Calculated properties

LaYTa2O8 (space group C2), +1.5% biaxial strain in the (001) plane, other dimensions held by DFT-PBE => nearest-neighbor distance averaged over all atoms 1.986 Å, shortest O–neighbor distance in the first coordination shell 1.871 Å, distance from O to its farthest first-shell neighbor 1.946 Å
Zr2VN3 (space group C2/m), +2% biaxial strain in the (001) plane by MACE-MPA-0 (machine-learned potential) => strain energy 11.96 meV/atom, avg. in-plane stress (+ = tension) 8.052 GPa
Co2Fe2N (space group P4/mmm, no. 123), +1.6% biaxial strain in the (001) plane by DFT (LDA) => density of states within about 0.2 eV of the Fermi energy 1.045 states/eV per atom, spin polarisation near the Fermi level -27.07 %, maximum local spin moment 2.267 Bohr magnetons
CoRh (space group R-3m, no. 166), +1% uniaxial strain along [1-100] by CHGNet 0.3.0 (machine-learned potential) => strain energy 0.594 meV/atom, axial stress under uniaxial loading (tensile positive) 1.573 GPa
SnPbBa2F8 (space group P4mm, no. 99) by HSE06@PBE => calculated minimum direct energy gap 4.301 eV
hexagonal close-packed Nb by DFT-PBEsol => volume per atom 18.0 Å3/atom; vs experiment: Nb (Im-3m): volume 17.98 Å³/atom (diffraction)
RuRh (space group R-3m) by PET-OMat-S (machine-learned potential) => volume per atom 13.9 Å3/atom
MoSeTe (space group P-3m1, no. 164), +3% biaxial strain in the (0001) plane by PBE+D3(BJ) => strain perpendicular to the (0001) plane -1.264 %
SnSiGe2 (space group R3m, no. 160), +0.8% biaxial strain in the (0001) plane by DFT (LDA) => length of lattice vector a 4.120 Å, c 40.04 Å, ρ 4.945 g/cc, nearest-neighbor distance averaged over all atoms 2.465 Å, shortest Ge–neighbor distance in the first coordination shell 2.376 Å, distance from Ge to its farthest first-shell neighbor 2.627 Å
Ru3WO8 (space group Cmmm, no. 65) by DFT-PBEsol => density of states within about 0.4 eV of the Fermi energy 0.483 states/eV per atom
1T-HfS2 (space group P-3m1), +1.6% biaxial strain in the (0001) plane by PBE+D3(BJ) (remark: without LO-TO splitting) => ω_max(Γ) 324 cm^-1; vs experiment: unstrained HfS2 (P-3m1): highest zone-centre phonon 336 cm⁻¹ (single crystal, Raman scattering)
MoWS4 (space group P-6m2, no. 187) by PBE0@PBE => calculated electronic band gap 1.94 eV; vs experiment: MoWS4 (alloy, P63/mmc): band gap 1.4 eV (photoluminescence at ambient conditions)